| Crystal | Symmetry | Case | Theory | Remark | Result | observed |
|---|---|---|---|---|---|---|
| BiSc2SbSe4Te2 | Cm, monoclinic | - | GW (G0W0@r2SCAN) | - | computed Eg 1.32 eV | - |
| WO3 | Pbcn | - | CHGNet 0.3.0 (machine-learned potential) | - | average volume per atom 14.5 Å³ per atom | WO3 (P21/c): volume = 13.22 Å³/atom (diffraction) |
| AuTa3 | Cmmm, orthorhombic | - | DFT (PBEsol) | - | average volume per atom 17.3 Å³ per atom | AuTa3 (Pm-3n): volume = 17.78 Å³/atom (diffraction) |
| In2La3 | Immm, orthorhombic | - | DFT (r2SCAN) | - | a-axis length 5.328 Å; b lattice parameter 7.440 Å; length of lattice vector c 8.125 Å; crystal density 6.665 g/cm^3; mean nearest-neighbour distance 3.135 Å | - |
| MgHfPd2 | Fm-3m | - | hybrid DFT (HSE06) | - | average volume per atom 16.9 Å³ per atom | - |
| PbCaF4 | P4/mmm | - | HSE06+BSE | - | Eb (lowest direct exciton) 1.226 eV; optical gap (lowest bright exciton) 4.903 eV; n_BSE(589 nm) 1.845 | - |
| HfSn4S6Se4 | P3m1 | +1.5% biaxial strain in the (0001) plane | DSH | - | computed Eg 1.39 eV | - |
| CaPd2Sn | C2/m | - | optB88-vdW | - | average volume per atom 21.1 Å³ per atom | - |
| CuAgV2 | P4mm, tetragonal | - | DFT (r2SCAN) | - | crystal density 8.135 g/cm^3; mean nearest-neighbour distance 2.562 Å; a-axis length 3.086 Å; length of lattice vector c 5.858 Å; average distance from the Ag site to its 14 nearest neighbors 2.850 Å | - |
| Ta4GeSiN2 | P-6m2 | on the lattice of V4GeSiN2 | DFT (r2SCAN) | - | mean density of states in a window of roughly ±0.2 eV centred on EF 0.492 states/eV per atom | - |
| V2HfO4 | I41/amd, tetragonal | - | rVV10 | - | net spin moment 0.00 Bohr magnetons per atom | - |
| monoclinic zinc tungstate | - | under uniaxial strain of -1% in the [010] direction | MACE-MPA-0+D3(BJ) (machine-learned potential) | - | strain-induced change in total energy 0.510 meV atom⁻¹; uniaxial stress (+ tensile, − compressive) -1.466 GPa | - |
| CrPt5 | P-62m | - | hybrid DFT (HSE06) | not the ground state; without LO-TO splitting | highest optical phonon frequency at Γ 208 cm⁻¹ | - |
| trinickel silicide | Fm-3m, cubic | - | MACE-MPA-0 (machine-learned potential) | - | E_form -0.36 eV/atom | Ni3Si (β', cubic, Pm-3m): formation enthalpy = -35.5 kcal/mol |
| MgO | Fm-3m | -2% uniaxial strain along [001] | G0W0+BSE | - | n_BSE(589 nm) 1.746 | unstrained MgO (Fm-3m): refractive index = 1.74 (mean index) |
| TiZrN2 | C2/m, monoclinic | - | hybrid DFT (HSE06) | - | mean density of states in a window of roughly ±0.4 eV centred on EF 0.318 states/eV per atom; highest Gamma-point phonon wavenumber of the calculated cell 539.1 cm⁻¹ | - |